Crystal & Symmetry & Case & measured & Functional & Remark & Result \\
\hline
ordered Si0.5Ge0.5 & Pmm2 & neutral Si vacancy (site 1 of 5), 64-atom host supercell, Ge-rich regime & - & PET-OMAD-S (machine-learned potential) & doubtful: a label or description may not fit the structure that was computed & formation energy 2.37 eV \\
hexagonal WC & - & - & - & HSE12s & - & density of states N(E) averaged over approximately EF ± 0.4 eV 0.102 states/eV per atom \\
Mo3Nb2Se10 & - & Fe-for-Nb substitution (site 2 of 2) in a sheet, 1 out of 4 & - & HSE06 & - & density of states N(E) averaged over approximately EF ± 0.4 eV 0.064 states/eV per atom; electron spin polarization in an energy window around EF -2.26 %; total magnetic moment per cell 1 μ_B; maximum site-projected spin moment 2.527 μ_B \\
CdCu2GeTe4 & I-42m & Mn-for-Cd substitution, 1 out of 5 & - & r²SCAN+rVV10 & doubtful: it includes the strain energy of another functional's geometry & substitutional energy -0.04 eV \\
AlPtMo5Ti & Pmm2 & neutral Pt antisite on the Ti site, supercell size: 32 atoms & - & HSE12 & doubtful: the average over energy may be far from the value at the Fermi level itself, and can even change the other way & density of states N(E) averaged over approximately EF ± 0.4 eV 0.542 states/eV per atom \\
Rh4NbHf5 & P4/mmm & (110) face, film thickness 7.0 Å & - & r2SCAN & - & avg. NN distance rNN 2.745 angstrom; vertical distance between the film's topmost and bottommost nuclei 4.720 angstrom; min. internuclear distance 2.643 angstrom \\
Pt12TaSc3 & P4/mmm & neutral O interstitial, supercell size: 32 atoms & - & PBEsol & - & density of states N(E) averaged over approximately EF ± 0.4 eV 0.487 states/eV per atom \\
BiMoF6 & R-3 & neutral Bi vacancy, supercell size: 32 atoms & - & HSE06 & doubtful & calculated widest band gap in the vicinity of the Fermi level 2.243 eV \\
Sr2Au3Ag & Cm & - & - & MACE-MPA-0 (machine-learned potential) & - & E_form -0.65 eV/atom \\
altaite (PbTe) & - & neutral Pb antisite on the Te site, supercell size: 32 atoms & - & r2SCAN & - & average nearest-neighbor outward relaxation at the defect site 0.009 angstrom; displacement d_max of the most displaced host atom 0.010 angstrom \\
Sn3Si4C3 & P1 & neutral C vacancy (site 3 of 3), supercell size: 30 atoms & - & r²SCAN+D3(BJ)-ATM & - & density of states N(E) averaged over approximately EF ± 0.4 eV 0.237 states/eV per atom \\
ordered InP0.6As0.4 & C2 & (100) face, film thickness 9.4 Å & InP0.6As0.4 (alloy, F-43m): band gap = 0.93 eV (film, 4 K, photoluminescence) & HSE06 & - & calculated minimum direct band gap 1.591 eV \\